1. AuKTe [#194]: HSE06 hybrid DFT volume per atom 31.9 Å³ per atom; vs lab value: volume 30.36 Å³/atom (diffraction)
2. BC5Na [#44]: r2SCAN meta-GGA volume per atom 10.9 Å³ per atom
3. BBe9NO9 [#156]: r2SCAN meta-GGA volume per atom 6.7 Å³ per atom
4. BaOsO3 [R-3m]: DFT (PBE) volume per atom 14.3 Å³ per atom
5. Zr3Nb6Ga [P4/mmm]: DFT (PBE) volume per atom 19.3 Å³ per atom
6. Ga9Pd2U3 [#71]: r2SCAN meta-GGA volume per atom 18.6 Å³ per atom
7. Br6GdKNa2 [#4]: r²SCAN+rVV10 volume per atom 30.6 Å³ per atom
8. CsF3Sn [#198]: DFT (PBE) volume per atom 28.4 Å³ per atom; vs lab value: CsF3Sn (P21/c): volume 22.72 Å³/atom (296 K, diffraction)